La3ThZn2 (Fmm2) by PET-MAD-S 1.6 (machine-learned potential) (remark: doubtful: it relaxed to a cell whose proportions differ from the given one's by over 8%) => bulk modulus 33 GPa
SrCl2 (P-62m) by MACE-MPA-0 (machine-learned potential) => volume 26 Å³ per atom [measured: SrCl2 (Fm-3m): volume = 28.23 Å³/atom (diffraction)]